Relaxed structures from a DFT study of interstitial Ag in HfSiO4 (I41/amd)

They can include metastable forms and reference structures, such as a clean host or a free molecule. Learned potentials proposed many of the starting structures, and made any amorphous part.

A periodic cell (AgHf16O64Si16, charge -4, atomic moments summing to 0.8 μB), relaxed in r2SCAN with forces of up to 0.24 eV/Å left:
97
Lattice="6.5812 -6.5812 5.9708 6.5812 6.5812 5.9708 -6.5812 -6.5812 5.9708" pbc="T T T"
Ag 1.645 0.279 1.496
O 1.219 -1.938 2.708
O -1.209 -1.651 2.661
Hf 3.255 1.692 3.592
Si 0.012 -1.711 3.745
O 3.252 -2.783 4.089
O 3.296 -0.376 4.091
O 0.046 -0.463 4.783
O -0.03 -2.891 4.869
Si 3.282 -1.595 5.185
Hf 0.125 -4.966 5.3
O 4.507 -4.521 5.346
O -1.999 -4.951 5.534
O -4.358 -4.69 5.538
O 2.096 1.628 5.622
O 2.242 -5.001 5.657
O 4.566 1.582 5.808
O 2.074 -1.664 6.286
O 4.495 -1.586 6.272
Si 3.629 -5.028 6.699
Hf -0.006 -1.682 6.732
Hf 6.586 -1.636 6.706
Si 3.271 1.615 6.74
Hf 6.537 4.87 6.741
Si -3.108 -4.986 6.782
O 5.281 -5.738 7.023
O 0.201 -6.185 7.095
O 6.629 2.819 7.136
O -0.107 -3.76 7.155
O 6.494 -3.602 7.182
O 6.669 0.397 7.158
O -3.201 -3.602 7.74
O 3.089 -6.186 7.828
O 3.397 -3.761 7.77
O 3.216 0.392 7.82
O 3.233 2.846 7.812
O -1.989 -5.739 7.903
Si 6.398 -4.981 8.147
Hf -3.242 -8.296 8.18
Hf 3.283 -8.216 8.217
Si -0.339 -5.027 8.225
Hf 3.296 -1.684 8.192
Si 6.606 1.616 8.224
O -1.163 -8.279 8.609
O 1.246 -8.256 8.641
O 1.216 -1.665 8.637
O 5.348 -1.588 8.623
O 7.794 -1.636 8.641
O -1.204 -1.587 8.651
O 5.356 1.626 9.229
O 1.049 -5.001 9.266
O 7.796 1.64 9.338
O 5.287 -4.949 9.392
O 7.644 -4.681 9.392
Hf 3.165 -4.967 9.625
O -1.217 -4.521 9.579
Si 0.029 -8.228 9.705
Si 0.008 -1.596 9.738
Si 6.564 -1.639 9.699
Hf 3.302 1.658 9.741
Hf 9.896 1.699 9.694
O 3.374 -9.395 10.082
O 3.278 -6.999 10.131
O 3.324 -2.891 10.052
O 9.816 -2.832 10.099
O 3.243 -0.464 10.143
O 9.916 -0.409 10.142
O 0.055 -9.415 10.794
O -0.043 -6.991 10.754
O 0.037 -2.783 10.835
O 6.496 -2.811 10.816
O -0.006 -0.377 10.832
O 6.595 -0.416 10.764
Si 3.308 -8.22 11.197
Hf -0.022 -4.883 11.201
Hf 6.569 -4.922 11.157
Si 3.278 -1.714 11.179
Si 9.844 -1.646 11.19
Hf 0.033 -11.471 11.329
O 2.076 -4.943 11.558
O 4.516 -4.954 11.668
O 2.074 -1.958 12.213
O 2.078 -8.217 12.254
O 4.525 -8.169 12.271
O 4.5 -1.651 12.263
O 8.627 -1.676 12.255
O 11.036 -1.698 12.286
Si 3.266 -4.965 12.672
Hf 6.589 -1.635 12.68
O 6.658 -6.189 13.078
O 6.641 -3.735 13.085
O 3.203 -6.184 13.739
O 3.246 -3.763 13.762
Hf 3.286 -8.217 14.187
Si 6.603 -4.965 14.157
O 5.31 -4.998 15.092
O 7.778 -4.953 15.275

A periodic cell (AgHf42O168Si42, charge +1), relaxed in r2SCAN:
253
Lattice="-13.1625 0 5.9708 -6.5812 -13.1625 0 3.2906 3.2906 14.927" pbc="T T T"
O -4.51 -8.215 0.339
Si -3.291 -4.925 0.741
O -6.674 -10.199 1.111
O -6.856 -12.608 1.16
O -9.887 -12.726 1.816
O -3.288 -6.139 1.824
O -3.289 -3.708 1.821
Si -6.761 -11.331 2.237
Si -6.58 -4.905 2.243
Hf -3.314 -1.635 2.235
O -1.214 -1.667 2.624
O -7.804 -8.204 2.658
O -5.369 -8.205 2.658
O -5.37 -1.63 2.654
O -11.972 -11.515 3.316
O -5.48 -11.249 3.313
O -7.797 -4.914 3.32
O -5.362 -4.917 3.319
O -7.889 -11.42 3.365
Hf -9.927 -11.507 3.745
Si -6.587 -8.201 3.737
Hf -9.87 -4.939 3.728
Hf -3.29 -4.922 3.731
Si -6.586 -1.639 3.732
O -9.896 -9.44 4.145
O -9.882 -7.008 4.147
O -3.294 -6.991 4.143
O -9.89 -2.865 4.147
O -3.276 -2.85 4.14
O -3.285 -0.422 4.137
O 0.038 -0.43 4.732
O -13.158 -9.447 4.809
O -6.61 -9.405 4.838
O -13.167 -7.021 4.81
O -6.58 -6.986 4.814
O -6.564 -2.855 4.811
O -6.59 -0.426 4.818
Hf -13.162 -11.512 5.216
Hf -6.607 -11.484 5.232
Si -9.882 -8.226 5.226
Hf -13.169 -4.968 5.211
Hf -6.575 -4.928 5.228
Si -9.874 -1.66 5.237
Si -3.274 -1.635 5.22
O -11.097 -11.523 5.644
O -15.221 -11.428 5.584
O -8.653 -4.958 5.63
O -11.093 -4.947 5.644
O -4.503 -4.926 5.637
O -2.074 -4.943 5.639
O -17.674 -11.547 5.717
O -8.664 -11.525 5.654
O -15.244 -8.231 6.304
O -11.097 -8.235 6.307
O -8.665 -8.228 6.306
O -4.512 -8.211 6.306
O -11.087 -1.672 6.332
O -8.637 -1.727 6.303
O -4.491 -1.641 6.296
O -2.059 -1.62 6.301
Si -16.376 -11.474 6.707
Si -9.879 -11.526 6.725
Hf -13.166 -8.237 6.721
Hf -6.591 -8.213 6.72
Si -9.866 -4.992 6.705
Si -3.289 -4.934 6.719
Hf -13.24 -1.742 6.677
Hf -6.538 -1.649 6.706
O -13.165 -10.308 7.133
O -6.573 -10.306 7.123
O -13.161 -6.174 7.131
O -6.582 -6.148 7.132
O -13.205 -3.764 7.093
O -6.57 -3.718 7.13
O -6.589 0.423 7.139
O 0.015 0.429 7.104
O -9.529 0.44 7.742
O -16.432 -10.294 7.824
O -9.877 -10.309 7.8
O -9.877 -6.189 7.797
O -3.295 -6.148 7.802
O -9.829 -3.786 7.8
O -3.279 -3.715 7.795
O -3.293 0.422 7.8
Si -13.143 -11.52 8.215
Hf -16.459 -8.196 8.209
Hf -9.877 -8.248 8.211
Hf -3.297 -8.219 8.215
Si -13.165 -4.959 8.209
Si -6.576 -4.935 8.212
Hf -9.711 -1.803 8.212
Hf -3.264 -1.645 8.211
Ag -11.583 0.058 8.195
Si 0.007 1.637 8.201
O -14.385 -8.231 8.627
O -11.951 -8.241 8.627
O -7.801 -8.232 8.622
O -5.367 -8.226 8.623
O -7.728 -1.685 8.621
O -5.323 -1.641 8.621
O -1.196 -1.641 8.617
O -11.947 -1.992 8.681
O -14.337 -11.476 9.329
O -11.927 -11.525 9.29
O -14.378 -4.938 9.288
O -11.943 -4.935 9.282
O -7.794 -4.943 9.292
O -5.361 -4.933 9.29
O -1.21 1.635 9.278
O 1.221 1.639 9.284
Hf -16.36 -11.438 9.742
Si -13.167 -8.234 9.705
Si -6.584 -8.228 9.701
Hf -9.866 -4.977 9.714
Hf -3.289 -4.931 9.703
Si -13.196 -1.729 9.714
Si -6.52 -1.65 9.714
Si 0.018 -1.645 9.7
Hf -3.279 1.639 9.7
O -9.873 -9.453 10.118
O -16.436 -9.414 10.129
O -9.88 -7.024 10.119
O -3.285 -7.008 10.124
O -9.782 -2.879 10.118
O -3.277 -2.857 10.114
O -9.846 -0.43 10.086
O -3.272 -0.428 10.116
O -13.16 -9.443 10.793
O -6.582 -9.445 10.779
O -13.166 -7.015 10.781
O -6.581 -7.013 10.782
O -13.244 -2.886 10.837
O -6.552 -2.862 10.789
O -6.564 -0.424 10.776
O 0.015 -0.428 10.777
Si -16.454 -8.193 11.207
Si -9.88 -8.239 11.198
Si -3.287 -8.226 11.199
Hf -13.168 -4.956 11.208
Hf -6.579 -4.939 11.195
Si -9.85 -1.642 11.183
Si -3.28 -1.643 11.195
Hf 0.001 1.647 11.188
Hf -6.55 1.651 11.209
O -17.658 -11.516 11.569
O -15.236 -11.498 11.61
O -8.656 -4.953 11.608
O -11.086 -4.931 11.6
O -4.508 -4.922 11.604
O -2.074 -4.915 11.599
O -4.496 1.646 11.607
O -2.068 1.649 11.604
O 2.074 1.661 11.612
O -11.084 -1.66 12.241
O -15.24 -8.21 12.283
O -11.096 -8.23 12.277
O -8.663 -8.228 12.273
O -4.506 -8.23 12.279
O -8.645 -1.624 12.272
O -4.499 -1.635 12.273
O -2.066 -1.64 12.276
Si -16.466 -11.513 12.686
Hf -13.166 -8.23 12.693
Hf -6.597 -8.22 12.682
Si -9.873 -4.935 12.687
Si -3.288 -4.915 12.677
Hf -13.151 -1.656 12.691
Hf -6.571 -1.644 12.691
Hf 0.001 -1.647 12.683
Si -3.281 1.653 12.686
O -13.162 -10.302 13.106
O -6.591 -10.297 13.098
O -13.16 -6.155 13.103
O -6.586 -6.143 13.095
O -13.151 -3.724 13.117
O -6.589 -3.713 13.097
O -6.582 0.432 13.1
O -0.011 0.429 13.091
O -3.282 -6.133 13.746
O -16.469 -10.297 13.763
O -9.876 -10.295 13.764
O -9.883 -6.148 13.766
O -9.869 -3.713 13.759
O -3.289 -3.7 13.761
O -9.881 0.429 13.756
O -3.288 0.438 13.765
Hf -9.883 -8.221 14.177
Hf -3.327 -8.192 14.168
Si -13.159 -4.942 14.188
Si -6.588 -4.928 14.178
Hf -9.861 -1.645 14.173
Hf -3.286 -1.623 14.177
Si -6.587 1.644 14.185
Si -0.03 1.645 14.166
O -14.385 -8.233 14.596
O -11.955 -8.23 14.599
O -7.821 -8.224 14.588
O -5.403 -8.193 14.561
O -11.933 -1.641 14.582
O -7.794 -1.641 14.592
O -5.362 -1.637 14.592
O -1.217 -1.635 14.593
O 1.19 1.627 15.246
O -14.377 -4.944 15.263
O -11.945 -4.944 15.268
O -7.803 -4.931 15.258
O -5.371 -4.91 15.255
O -7.805 1.644 15.263
O -5.373 1.647 15.266
O -1.231 1.652 15.258
Si -13.172 -8.231 15.678
Si -6.605 -8.218 15.663
Hf -9.873 -4.932 15.671
Hf -3.298 -4.867 15.655
Si -6.579 -1.64 15.673
Hf -9.874 1.649 15.673
Hf -3.302 1.658 15.67
O -16.449 -9.442 16.09
O -9.882 -9.44 16.08
O -9.879 -7.005 16.082
O -9.869 -2.856 16.079
O -3.292 -2.827 16.087
O -9.867 -0.422 16.085
O -3.29 -0.404 16.087
O -6.598 -7.003 16.745
O -13.152 -2.862 16.748
O -13.176 -9.445 16.764
O -13.176 -7.015 16.759
O -6.581 -2.854 16.756
O -6.584 -0.424 16.753
Si -9.892 -8.222 17.154
Hf -13.166 -4.936 17.166
Hf -6.587 -4.929 17.164
Si -9.868 -1.642 17.161
Hf -6.584 1.644 17.175
O -11.093 -4.941 17.581
O -8.66 -4.933 17.574
O -8.654 1.658 17.591
O -4.515 1.65 17.586
O -11.104 -8.231 18.23
O -11.085 -1.649 18.242
O -8.657 -1.644 18.247
O -15.244 -8.234 18.27
Hf -13.166 -8.223 18.656
Si -9.874 -4.943 18.654
Si -9.874 1.661 18.662
O -13.192 -6.152 19.074
O -13.164 -3.718 19.07
O -6.57 2.866 19.107
O -9.891 0.429 19.736
O -9.873 2.853 19.777
Si -13.17 -4.932 20.15
O -11.95 -1.649 20.555

A periodic cell (AgHf42O168Si42, charge +3), relaxed in r2SCAN with forces of up to 0.10 eV/Å left:
253
Lattice="-13.1625 0 5.9708 -6.5812 -13.1625 0 3.2906 3.2906 14.927" pbc="T T T"
O -4.509 -8.21 0.331
Si -3.291 -4.994 0.733
O -6.47 -10.222 1.072
O -6.563 -12.711 1.325
O -9.9 -12.732 1.835
O -3.286 -6.183 1.835
O -3.315 -3.769 1.813
Si -6.396 -11.313 2.202
Si -6.579 -4.904 2.242
Hf -3.471 -1.796 2.191
O -5.415 -1.639 2.648
O -7.802 -8.227 2.651
O -5.368 -8.221 2.656
O -1.179 -1.927 2.756
Ag -1.38 -0.002 2.979
O -7.772 -11.237 3.218
O -12.006 -11.513 3.325
O -7.794 -4.914 3.319
O -5.36 -4.925 3.318
Si -6.586 -8.197 3.731
Hf -3.294 -4.986 3.75
Hf -9.868 -4.91 3.731
Si -6.635 -1.637 3.738
Hf -10.056 -11.361 3.772
O -9.87 -6.977 4.139
O -3.291 -7.03 4.15
O -9.864 -2.851 4.144
O -3.346 -2.867 4.12
O -3.274 -0.425 4.133
O -9.898 -9.391 4.157
O 0.039 -0.461 4.681
O -13.161 -9.457 4.809
O -6.589 -9.427 4.817
O -13.161 -7.027 4.811
O -6.584 -6.994 4.817
O -6.589 -2.851 4.81
O -6.589 -0.417 4.805
Hf -13.221 -11.515 5.247
Si -9.875 -8.167 5.239
Hf -13.159 -4.981 5.209
Hf -6.584 -4.925 5.227
Si -3.276 -1.676 5.225
Si -9.847 -1.635 5.215
Hf -6.506 -11.428 5.315
O -15.268 -11.525 5.639
O -11.093 -11.489 5.634
O -8.649 -11.524 5.564
O -11.093 -4.926 5.645
O -8.656 -4.927 5.637
O -4.503 -4.941 5.634
O -2.072 -4.937 5.635
O -17.714 -11.558 5.657
O -15.239 -8.246 6.304
O -11.09 -8.206 6.309
O -8.649 -8.206 6.3
O -4.517 -8.239 6.302
O -2.026 -1.671 6.256
O -11.07 -1.643 6.289
O -8.639 -1.635 6.306
O -4.488 -1.63 6.291
Hf -13.091 -1.745 6.639
Si -16.477 -11.536 6.72
Si -9.841 -11.52 6.696
Hf -13.165 -8.24 6.719
Hf -6.582 -8.186 6.738
Si -9.87 -4.935 6.719
Si -3.289 -4.935 6.719
Hf -6.559 -1.647 6.715
O -13.173 -10.313 7.126
O -6.567 -10.309 7.133
O -13.168 -6.171 7.127
O -6.583 -6.138 7.131
O -13.166 -3.742 7.13
O -6.574 -3.71 7.127
O -6.577 0.426 7.121
O 0.005 0.429 7.095
O -16.472 -10.319 7.796
O -9.835 -10.304 7.772
O -9.868 -6.152 7.799
O -3.291 -6.151 7.794
O -9.86 -3.716 7.797
O -3.282 -3.709 7.788
O -9.888 0.416 7.806
O -3.258 0.419 7.76
Si -13.14 -11.526 8.208
Hf -16.453 -8.249 8.209
Hf -9.873 -8.228 8.212
Hf -3.294 -8.225 8.207
Si -13.164 -4.972 8.216
Si -6.58 -4.923 8.212
Hf -9.804 -1.66 8.211
Hf -3.283 -1.643 8.218
Si 0.009 1.624 8.218
O -11.948 -8.251 8.62
O -14.382 -8.249 8.622
O -7.795 -8.229 8.62
O -5.372 -8.224 8.621
O -11.904 -1.745 8.575
O -7.77 -1.645 8.621
O -5.346 -1.641 8.614
O -1.201 -1.641 8.623
O -14.356 -11.532 9.286
O -11.921 -11.525 9.275
O -18.489 -11.419 9.347
O -11.946 -4.952 9.289
O -14.382 -4.937 9.293
O -7.798 -4.929 9.289
O -5.364 -4.93 9.285
O -1.207 1.628 9.286
O 1.223 1.626 9.29
Hf -16.385 -11.523 9.716
Hf -9.855 -11.514 9.692
Si -13.163 -8.263 9.698
Si -6.584 -8.23 9.707
Hf -9.866 -4.947 9.707
Hf -3.293 -4.929 9.699
Si -6.554 -1.648 9.704
Si 0.007 -1.645 9.723
Si -12.969 -1.842 9.755
O -16.444 -9.461 10.121
O -9.869 -9.448 10.108
O -9.874 -7.018 10.111
O -3.304 -7.003 10.111
O -9.874 -2.863 10.121
O -3.28 -2.847 10.106
O -9.872 -0.434 10.113
O -3.279 -0.422 10.101
O -13.162 -9.471 10.781
O -6.584 -9.447 10.789
O -13.167 -7.047 10.78
O -6.586 -7.015 10.787
O -6.572 -2.862 10.779
O -6.566 -0.432 10.778
O 0.008 -0.428 10.796
O -13.038 -2.947 10.872
Si -16.456 -8.246 11.201
Si -9.879 -8.234 11.191
Si -3.312 -8.221 11.177
Hf -13.151 -5.022 11.224
Hf -6.58 -4.933 11.191
Si -9.862 -1.646 11.203
Si -3.282 -1.633 11.19
Hf -6.552 1.631 11.202
Hf 0.007 1.642 11.207
O -17.645 -11.527 11.633
O -15.219 -11.53 11.608
O -11.085 -4.965 11.614
O -8.653 -4.936 11.609
O -4.512 -4.909 11.593
O -2.076 -4.911 11.601
O -4.491 1.648 11.599
O -2.057 1.652 11.612
O 2.073 1.665 11.622
O -15.24 -8.237 12.277
O -11.093 -8.233 12.275
O -8.663 -8.23 12.274
O -4.518 -8.225 12.278
O -11.101 -1.619 12.266
O -8.654 -1.647 12.281
O -4.499 -1.635 12.269
O -2.068 -1.627 12.273
Hf -13.169 -8.259 12.691
Hf -6.605 -8.223 12.68
Si -9.867 -4.938 12.691
Si -3.297 -4.902 12.666
Hf -6.573 -1.651 12.685
Hf 0.004 -1.65 12.692
Si -9.837 1.638 12.706
Si -3.28 1.656 12.68
Hf -13.145 -1.7 12.766
O -13.165 -10.315 13.101
O -6.559 -10.29 13.133
O -13.164 -6.176 13.106
O -6.578 -6.16 13.108
O -13.166 -3.744 13.14
O -6.575 -3.721 13.098
O -6.581 0.421 13.1
O 0.037 0.432 13.126
O -3.305 -6.127 13.73
O -16.441 -10.304 13.773
O -9.872 -10.297 13.769
O -9.863 -6.152 13.774
O -9.884 -3.715 13.764
O -3.294 -3.697 13.763
O -9.853 0.421 13.778
O -3.296 0.444 13.764
Hf -3.306 -8.169 14.103
Hf -9.887 -8.218 14.173
Si -13.165 -4.97 14.202
Si -6.581 -4.934 14.177
Hf -9.851 -1.646 14.193
Hf -3.289 -1.617 14.167
Si -6.599 1.634 14.179
Si 0.028 1.649 14.198
O -14.387 -8.233 14.59
O -11.953 -8.236 14.597
O -7.801 -8.231 14.594
O -5.338 -8.206 14.649
O -1.216 -1.667 14.588
O -11.945 -1.646 14.601
O -7.791 -1.644 14.594
O -5.357 -1.633 14.591
O -14.383 -4.96 15.271
O -11.946 -4.96 15.273
O -7.795 -4.92 15.261
O -5.364 -4.934 15.262
O -7.808 1.64 15.264
O -5.382 1.646 15.257
O -1.222 1.615 15.261
O 1.219 1.655 15.335
Hf -3.285 -4.852 15.646
Hf -3.346 1.656 15.644
Si -13.176 -8.229 15.671
Si -6.598 -8.198 15.671
Hf -9.877 -4.933 15.672
Si -6.574 -1.626 15.669
Hf -9.873 1.646 15.677
O -16.468 -9.441 16.083
O -9.886 -9.446 16.091
O -9.888 -7.01 16.086
O -9.868 -2.86 16.087
O -3.29 -2.828 16.087
O -9.868 -0.425 16.096
O -3.284 -0.4 16.086
O -6.572 -2.842 16.749
O -13.181 -9.443 16.754
O -13.177 -7.017 16.757
O -6.649 -7 16.774
O -13.159 -2.865 16.76
O -6.585 -0.415 16.753
Hf -6.589 -4.884 17.149
Si -9.932 -8.224 17.155
Hf -13.167 -4.941 17.171
Si -9.868 -1.645 17.168
Hf -6.604 1.652 17.163
O -11.09 -4.946 17.582
O -8.653 -4.937 17.579
O -8.661 1.669 17.594
O -4.539 1.657 17.573
O -15.265 -8.224 18.243
O -11.125 -8.227 18.25
O -11.08 -1.651 18.254
O -8.654 -1.648 18.252
Hf -13.186 -8.228 18.646
Si -9.874 -4.95 18.655
Si -9.877 1.669 18.664
O -13.185 -6.165 19.079
O -13.154 -3.725 19.072
O -6.578 2.873 19.073
O -9.864 0.436 19.743
O -9.88 2.864 19.788
Si -13.164 -4.941 20.15
O -11.937 -1.668 20.571

A periodic cell (AgHf42O168Si42, charge -1), relaxed in r2SCAN:
253
Lattice="-13.1625 0 5.9708 -6.5812 -13.1625 0 3.2906 3.2906 14.927" pbc="T T T"
O -4.489 -8.199 0.337
Si -3.292 -4.914 0.749
O -7.956 -12.242 1.051
O -6.594 -10.214 1.178
O -3.28 -6.134 1.827
O -3.302 -3.709 1.838
O -10.112 -12.749 1.898
Si -6.766 -11.557 2.156
Si -6.58 -4.927 2.242
Hf -3.346 -1.603 2.264
O -1.211 -1.669 2.635
O -7.792 -8.195 2.654
O -5.349 -8.187 2.666
O -5.394 -1.677 2.666
O -7.797 -4.931 3.321
O -5.364 -4.926 3.324
O -11.965 -11.478 3.356
O -7.813 -11.479 3.431
O -5.421 -11.382 3.361
Hf -9.884 -11.523 3.734
Si -6.575 -8.208 3.733
Hf -9.866 -4.957 3.722
Hf -3.291 -4.92 3.732
Si -6.604 -1.65 3.743
O -9.881 -9.445 4.148
O -9.854 -2.876 4.133
O -9.872 -7.013 4.15
O -3.276 -6.989 4.156
O -3.291 -2.86 4.158
O -3.286 -0.434 4.176
O -13.148 -9.441 4.819
O -6.588 -9.4 4.839
O -13.154 -7.02 4.802
O -6.577 -6.988 4.813
O -6.595 -2.862 4.824
O -6.579 -0.432 4.82
O 0.025 -0.448 4.788
Hf -13.118 -11.514 5.215
Hf -6.578 -11.498 5.188
Si -9.872 -8.231 5.226
Hf -13.163 -4.979 5.211
Hf -6.577 -4.935 5.232
Si -9.854 -1.68 5.227
Si -3.282 -1.651 5.243
O -15.135 -11.452 5.621
O -17.539 -11.357 5.609
O -11.089 -4.942 5.645
O -8.653 -4.946 5.639
O -4.503 -4.927 5.645
O -2.071 -4.93 5.645
O -11.078 -11.52 5.659
O -8.645 -11.521 5.675
O -15.223 -8.217 6.302
O -11.086 -8.233 6.311
O -8.658 -8.226 6.308
O -4.496 -8.207 6.312
O -11.081 -1.772 6.3
O -8.644 -1.675 6.317
O -4.501 -1.655 6.317
O -2.068 -1.648 6.32
Si -9.86 -11.523 6.734
Si -16.319 -11.403 6.702
Hf -13.154 -8.252 6.724
Hf -6.576 -8.228 6.715
Si -9.866 -4.961 6.717
Si -3.286 -4.932 6.724
Hf -13.347 -1.811 6.681
Hf -6.563 -1.643 6.726
O -13.145 -10.306 7.148
O -6.573 -10.296 7.134
O -13.157 -6.193 7.134
O -6.575 -6.149 7.132
O -13.17 -3.796 7.116
O -6.573 -3.716 7.137
O -6.57 0.422 7.149
O 0.011 0.419 7.127
Ag -11.855 0.187 7.151
O -9.875 -10.306 7.815
O -16.39 -10.249 7.828
O -9.873 -6.171 7.799
O -3.282 -6.149 7.802
O -9.836 -3.755 7.813
O -3.282 -3.717 7.804
O -3.296 0.424 7.813
O -9.701 0.482 7.765
Si -13.162 -11.523 8.227
Hf -16.449 -8.191 8.224
Hf -9.863 -8.239 8.214
Hf -3.272 -8.225 8.215
Si -13.157 -4.991 8.223
Si -6.571 -4.936 8.212
Hf -9.818 -1.725 8.234
Hf -3.277 -1.644 8.223
Si -0.001 1.641 8.197
O -14.372 -8.221 8.633
O -11.937 -8.234 8.636
O -7.791 -8.223 8.612
O -5.35 -8.224 8.623
O -7.774 -1.658 8.633
O -5.348 -1.643 8.632
O -1.207 -1.643 8.627
O -11.895 -1.848 8.675
O -14.376 -11.502 9.311
O -11.942 -11.519 9.302
O -14.376 -4.952 9.292
O -11.938 -4.959 9.293
O -7.791 -4.934 9.286
O -5.354 -4.931 9.287
O -1.218 1.635 9.283
O 1.215 1.644 9.28
Hf -16.502 -11.477 9.719
Si -13.156 -8.227 9.713
Si -6.575 -8.228 9.691
Hf -9.863 -4.955 9.713
Hf -3.282 -4.94 9.705
Si -13.147 -1.68 9.694
Si -6.558 -1.638 9.713
Si 0.012 -1.641 9.701
Hf -3.292 1.646 9.711
O -16.442 -9.42 10.136
O -9.863 -9.444 10.127
O -9.862 -7.016 10.124
O -3.254 -7.015 10.114
O -9.818 -2.868 10.125
O -3.285 -2.859 10.12
O -9.892 -0.432 10.084
O -3.285 -0.426 10.124
O -6.599 -9.45 10.755
O -13.157 -9.44 10.794
O -13.157 -7.009 10.789
O -6.59 -6.999 10.754
O -13.199 -2.878 10.799
O -6.571 -2.852 10.787
O -6.572 -0.419 10.783
O 0.009 -0.424 10.778
Hf -13.172 -11.508 11.197
Si -16.439 -8.204 11.21
Si -9.879 -8.229 11.208
Si -3.258 -8.239 11.194
Hf -13.163 -4.941 11.21
Hf -6.589 -4.921 11.188
Si -9.864 -1.632 11.188
Si -3.287 -1.643 11.201
Hf -0.008 1.661 11.183
O -17.664 -11.522 11.616
O -15.241 -11.519 11.61
O -11.091 -4.939 11.617
O -8.674 -4.911 11.583
O -4.503 -4.933 11.609
O -2.066 -4.913 11.598
O -4.515 1.65 11.613
O 2.062 1.643 11.59
O -2.083 1.652 11.614
O -4.513 -8.261 12.206
O -15.222 -8.212 12.288
O -11.09 -8.226 12.28
O -8.667 -8.222 12.292
O -11.081 -1.656 12.266
O -8.65 -1.617 12.27
O -4.506 -1.636 12.275
O -2.07 -1.637 12.276
Hf -13.135 -8.226 12.708
Hf -6.602 -8.171 12.664
Si -9.867 -4.938 12.689
Si -3.279 -4.913 12.681
Hf -13.157 -1.639 12.68
Hf -6.576 -1.632 12.691
Hf -0.003 -1.636 12.682
Si -9.87 1.644 12.694
Si -3.303 1.651 12.693
O -6.714 -6.06 13.008
O -13.173 -10.299 13.114
O -6.571 -10.29 13.097
O -13.156 -6.148 13.108
O -13.151 -3.716 13.111
O -6.58 -3.676 13.11
O -6.593 0.435 13.109
O -0.037 0.435 13.086
O -16.449 -10.3 13.767
O -9.887 -10.298 13.774
O -9.845 -6.153 13.77
O -3.244 -6.121 13.757
O -9.859 -3.719 13.766
O -3.282 -3.692 13.754
O -9.87 0.428 13.773
O -3.314 0.43 13.765
Hf -9.765 -8.237 14.218
Hf -3.449 -8.164 14.214
Si -13.152 -4.933 14.187
Si -6.592 -4.919 14.163
Hf -9.866 -1.644 14.178
Hf -3.292 -1.637 14.187
Si -6.597 1.648 14.191
Si -0.08 1.651 14.161
O -5.465 -7.752 14.306
O -7.696 -8.32 14.632
O -14.35 -8.227 14.596
O -11.907 -8.229 14.609
O -11.935 -1.646 14.592
O -7.799 -1.642 14.597
O -5.365 -1.632 14.598
O -1.216 -1.627 14.596
O -5.362 -4.927 15.228
O -1.284 1.637 15.244
O -14.369 -4.932 15.263
O -11.932 -4.937 15.262
O -7.788 -4.941 15.267
O -7.811 1.64 15.276
O -5.383 1.645 15.271
O 1.11 1.593 15.27
Si -6.305 -8.301 15.685
Si -13.131 -8.232 15.677
Hf -9.855 -4.942 15.674
Hf -3.28 -4.929 15.665
Si -6.582 -1.651 15.677
Hf -9.885 1.649 15.675
Hf -3.319 1.651 15.681
O -9.862 -9.45 16.106
O -16.414 -9.447 16.069
O -9.829 -7.014 16.086
O -9.861 -2.864 16.083
O -3.285 -2.846 16.085
O -9.868 -0.429 16.092
O -3.303 -0.419 16.092
O -13.162 -9.448 16.761
O -13.157 -7.008 16.753
O -6.488 -7.044 16.768
O -13.153 -2.857 16.751
O -6.577 -2.87 16.754
O -6.593 -0.432 16.755
Si -9.859 -8.225 17.173
Hf -6.56 -4.985 17.152
Hf -13.15 -4.932 17.165
Si -9.87 -1.65 17.163
Hf -6.6 1.647 17.177
O -11.071 -4.94 17.573
O -8.639 -4.947 17.577
O -8.67 1.661 17.618
O -4.532 1.653 17.595
O -11.09 -8.226 18.229
O -11.088 -1.662 18.241
O -8.657 -1.651 18.249
O -15.227 -8.246 18.261
Hf -13.161 -8.205 18.661
Si -9.856 -4.948 18.653
Si -9.912 1.661 18.67
O -13.13 -6.116 19.049
O -13.156 -3.698 19.073
O -6.586 2.864 19.118
O -9.932 0.404 19.718
O -9.996 2.849 19.78
Si -13.151 -4.916 20.15
O -11.946 -1.634 20.565
